DFT results

At the MACE-MPA-0 (machine-learned potential) level, Zr₄PtAg (P4/mmm, no. 123) shows an atomic volume of 20.6 Å³ per atom.

According to r²SCAN+rVV10, MgZnPbSnS4 (P2/m) has a calculated energy band gap of 0.00 eV.

At the HISS level, La2In3AgS8 (Imm2) shows a harmonic mean of the directional hole effective masses of 1.207 m0 and a mixing energy relative to La₅AgS₈ and In₅AgS₈ in the F4̄3m structure of 70.39 meV atom⁻¹.

According to HSE06, YScCuAg (F4̄3m, no. 216) has a DOS within ~0.2 eV of EF of 0.509 states/eV per atom and an avg. Fermi velocity vF of 5.870 10⁵ m/s.

At the PBEsol+DMFT level, NbAl (Cmcm, no. 63) shows a highest long-lived on-site d-electron moment in the paramagnetic (PM) phase of 0.056 Bohr magnetons, a maximum short-time (τ = 0) d-shell moment of 1.747 Bohr magnetons and a quasiparticle mass enhancement 1/Z of 1.115.

At the PBEsol level, NaBiS2 (R-3m) (on the lattice of NaBiSe2) shows a calculated smallest direct gap of 1.554 eV. Experimentally, NaBiS2 (alloy, Fm-3m) has a band gap of 1.4 eV (nanostructure, optical absorption).

At the HSE06 level, PbRhCl₆ (R3̄m, no. 166) shows a calculated energy band gap of 0.00 eV.

According to r²SCAN+D3(BJ), PtNiTe4 (C2/m) has an E_f of -0.33 eV/atom.